Calculated properties

[DFT-PBEsol] Sn3GeSi2N8 (space group Imm2), +2.25% shear strain between [001] and [010]: computed smallest direct gap = 0.833 eV
[DFT-PBE] TiO2 (titanium dioxide) (space group P42/nmc): computed smallest direct gap = 2.490 eV [expt.: TiO2 (anatase, I41/amd): smallest direct gap = 3.98 eV (experiment quoted from earlier work)]
[PW91+SOC] Al2Ga2SbAs3 (space group Amm2): computed smallest direct gap = 0.277 eV
[DFT-PBEsol] Zn2SSe (space group Pmn21), +1.6% biaxial strain in the (010) plane, other dimensions held: computed smallest direct gap = 1.418 eV
[DFT-HSE06] Sn2SSe3 (space group Pm): computed smallest direct gap = 1.405 eV
[HSE06@PBE] AgBiS2 (space group R-3m), +2.4% uniaxial strain along [11-20]: computed smallest direct gap = 1.634 eV
[DFT-PBEsol] ZrHfGe2O8 (space group I-4), +2.25% biaxial strain in the (100) plane, other dimensions held: computed smallest direct gap = 3.941 eV
[PBE0@PBE] AlBP2 (space group Pm): computed smallest direct gap = 2.028 eV
[PBE0@PBE] GaN (gallium nitride) (space group P63/mmc): computed smallest direct gap = 3.097 eV [expt.: GaN (P63mc): band gap = 3.4 eV (bulk)]
[GLLB-SC] tetragonal SrTiO3 (space group I4/mcm), +0.75% biaxial strain in the (001) plane: computed smallest direct gap = 3.963 eV [expt.: unstrained SrTiO3 (I4/mcm): band gap = 3.2 eV (single crystal, 4.2 K, spectroscopic ellipsometry)]
[HSE06@PBE] hexagonal WO3 (space group P6/mmm): computed smallest direct gap = 2.929 eV [expt.: WO3 (P21/c): smallest direct gap = 3.5 eV (direct optical gap, photoelectrochemical)]
[PBE+D3] InSbS3 (space group Cm), at 0.5 GPa: computed smallest direct gap = 1.575 eV
[PBE0] La2O2Te (lanthanum oxytelluride) (space group I4/mmm): computed smallest direct gap = 3.793 eV
[GW (G₀W₀@PBE)] zinc-blende cadmium telluride (space group F-43m): computed smallest direct gap = 1.345 eV [expt.: band gap = 1.44 eV]
[HSE06@PBE] AlB5N6 (space group Amm2): computed smallest direct gap = 4.472 eV
[HSE06@PBE] Zn4SiS6 (space group Cc): computed smallest direct gap = 2.730 eV
[DFT-PBEsol] sodium lithium scandium sulfide Na2LiSc3S6 (space group P2/m) (remark: doubtful: the gap is so narrow that the bands may be crossed or inverted): computed smallest direct gap = 0.034 eV
[DFT-PBEsol] ZnMgSi2N4 (space group Pc): computed smallest direct gap = 4.010 eV
[DFT-HSE06] Sc5AlIn2N8 (space group P2): computed smallest direct gap = 2.527 eV
[mBJ] HfO2 (hafnium oxide) (space group P42/nmc), -3.6% biaxial strain in the (001) plane: computed smallest direct gap = 6.574 eV [expt.: unstrained HfO2 (phase not stated): smallest direct gap = 5.9 eV]
[DFT (LDA)] InB2N3 (space group Amm2): computed smallest direct gap = 0.318 eV
[HSE06@PBE] Mo3WSe5Te3 (space group P3m1): computed smallest direct gap = 1.268 eV
[DFT-PBE] vacancy-ordered double perovskite cesium tin(IV) iodide, +0.5% biaxial strain in the (110) plane: computed smallest direct gap = 0.267 eV
[HSE06@PBE] BeH2 (beryllium hydride) (space group P3121): computed smallest direct gap = 7.456 eV
[WC] Bi2S3 (bismuth sulfide), atomically thin sheet, on the lattice of Bi2Se3: computed smallest direct gap = 1.243 eV
[PBE+D3(BJ)] InTe (indium monotelluride) (space group P-6m2): computed smallest direct gap = 0.189 eV [expt.: InTe (I4/mcm): band gap = 0.22 eV (polycrystal, optical absorption)]
[r2SCAN+rVV10] CrO3 (chromium trioxide) (space group Ama2), -2.4% biaxial strain in the (001) plane: computed smallest direct gap = 2.240 eV [expt.: unstrained CrO3 (Ama2): optical gap = 2.0 eV]
[GW (G₀W₀@PBE)] rock-salt magnesium oxide: computed smallest direct gap = 7.205 eV [expt.: band gap = 7.6 eV]
[DFT-HSE06] indium gallium arsenide In3Ga2As5 (space group R3m): computed smallest direct gap = 0.405 eV
[DFT-PBE] HfBaNCl (space group R3m), on the lattice of BaHfCCl: computed smallest direct gap = 0.161 eV
[HSE06@PBE] HfZrO4 (HZO) (space group C2/m): computed smallest direct gap = 6.290 eV
[GFN1-xTB (tight binding)] WMo2S6 (space group Cm), +0.75% uniaxial strain along [010]: computed smallest direct gap = 1.592 eV